Computed values

| compound | symmetry | system | functional | result | experiment |
|---|---|---|---|---|---|
| TiOSe | No. 59 | - | r2SCAN+rVV10 | formation energy -2.3 eV atom⁻¹ | - |
| MnSiB | No. 62 | - | r²SCAN | formation energy -0.2 eV atom⁻¹ | - |
| Pb3Bi2Te6 | No. 166 | - | r2SCAN+rVV10 | mass density 7.90 g/cm3; energy relative to competing phases 4 meV/atom; cohesive energy 3.06 eV atom⁻¹ | - |
| ordered Mg0.5Cd0.5Zr3 | No. 123 | - | r2SCAN+rVV10 | mass density 6.30 g/cm3; energy relative to competing phases 22 meV/atom; cohesive energy 4.91 eV atom⁻¹; DOS(EF) 0.96 per eV per atom | - |
| LiMn3Cr2O8 | No. 8 | - | r2SCAN+U | formation energy -2.2 eV atom⁻¹ | - |
| CsLa2CuSe6 | No. 15 | - | r²SCAN | mass density 5.19 g/cm3; energy relative to competing phases -4 meV/atom; cohesive energy 4.27 eV atom⁻¹ | - |
| WBO3 | No. 167 | - | r²SCAN | mean atomic volume 10 Å³ per atom | - |
| CoF3 | I41/amd | - | r2SCAN+rVV10 | cohesive energy 4.04 eV atom⁻¹ | CoF3 (R-3c): cohesive energy 3.77 eV per atom (heats of formation) |
| Zr4Ir7Sn6 | No. 229 | - | GGA-PBE | mean atomic volume 19 Å³ per atom | - |
| PbBiO2Cl | Cmcm | - | r2SCAN+rVV10 | mean atomic volume 19 Å³ per atom | volume 19.49 Å³/atom (diffraction) |
| tetragonal Pt2MnGa | - | transition: Curie | PBE linear response, Monte Carlo | linear-response Curie temperature TC 412 K | - |
| Mn2Hf2Ta2O11 | No. 12 | - | GGA-PBE | mass density 7.14 g/cm3; cohesive energy 6.90 eV atom⁻¹ | - |
| BaMg2F6 | No. 225 | - | r²SCAN | mass density 3.98 g/cm3; energy relative to competing phases 33 meV/atom; cohesive energy 5.12 eV atom⁻¹ | - |
| Ra2CdAs2 | No. 36 | - | r2SCAN+rVV10 | mass density 6.85 g/cm3; energy relative to competing phases -48 meV/atom; cohesive energy 3.19 eV atom⁻¹ | - |
| perovskite lutetium chromite | - | - | PBEsol+DMFT at 600 K, paramagnetic | maximum instantaneous local moment along a single axis (DMFT) 3.04 μ_B; largest long-time local moment (z component, paramagnetic DMFT) 2.9 μ_B; paramagnetic DFT+DMFT gap 2.7 eV | - |
| Sc4FeOsTl2 | No. 123 | - | r²SCAN | maximum atomic magnetic moment μ_max 2.37 μ_B; magnetization 0.08 T; absolute spin polarisation at the Fermi level 14 %; FM stabilisation energy against the most favourable competing order 15 meV per magnetic atom | - |